Computed values

| compound | symmetry | case | method | remark | result | experiment |
|---|---|---|---|---|---|---|
| orthorhombic Hf-Ta-Sn compound Hf$_2$TaSn | Ama2 | - | PET-OMat-S (machine-learned potential) | - | atomic volume 20.7 Å³/atom | - |
| TaNbCu3Al3 | P4mm | - | DFT (r2SCAN) | - | e-ph resistivity at 300 K (I ∥ ab) 31.36 μΩ·cm; phonon-limited resistivity along the c axis at 300 K 70.45 μΩ·cm; e-ph coupling constant 0.407; electron mean free path at 300 K 4.302 nm | - |
| tetragonal Al$_4$GaP$_2$As$_3$ | I$\bar{4}$m2 | uniaxial [110] strain of -0.75% | LMBJ | - | calculated minimum direct band gap 2.235 eV | - |
| tetragonal barium platinum zinc germanide (BaPtZnGe$_2$) | I$\bar{4}$m2 | - | HSE03+SOC | - | atomic volume 21.4 Å³/atom | - |
| RbCdYBr5Cl | P1 | +1% uniaxial strain along [001] | hybrid DFT (HSE06) | - | calculated minimum direct band gap 4.670 eV | - |
| monoclinic niobium vanadium nitride (NbV$_2$N) | C2/m | - | DFT-PBEsol | - | resistivity ρ at 300 K 24.9 μΩ·cm | - |
| β-mercury sulfide | F$\bar{4}$3m | +1% strain along [001], no Poisson relaxation | HSEsol | - | calculated minimum direct band gap 0.311 eV; energy relative to the unstrained structure 0.669 meV per atom; uniaxial normal stress (compression negative) 0.884 GPa | HgS (F-43m): optical gap = 0.54 eV (film, absorption edge from transmission and reflection) |
| zinc-blende cadmium sulfide | F$\bar{4}$3m | uniaxial [001] strain of -2% | DFT-PBEsol | without LO-TO splitting | maximum zone-center phonon frequency (no LO-TO splitting) 236 cm-1 | CdS (F-43m): highest zone-centre phonon = 246 cm⁻¹ (film, 4.1 nm, 100 K, in situ resonant Raman) |
| MgSnO3 | R3c | - | DFT-PBEsol | - | enthalpy of formation -2.20 eV atom⁻¹ | - |
| TiGaSi | Cmcm | - | hybrid DFT (HSE06) | - | enthalpy of formation -0.54 eV atom⁻¹ | - |
| tetragonal lithium iron iodide (LiFeI$_4$) | I$\bar{4}$ | - | hybrid DFT (HSE06) | - | enthalpy of formation -0.84 eV atom⁻¹ | - |
| rhombohedral ordered AlP$_{0.25}$As$_{0.75}$ | R3m | +2% biaxial strain in (0001), no Poisson relaxation | DFT (r2SCAN) | - | average nearest-neighbor distance ⟨d$_{NN}$⟩ 2.449 Å; shortest bond length from As to its first coordination sphere 2.473 Å; longest As–X distance (X = first-shell neighbor) 2.482 Å | - |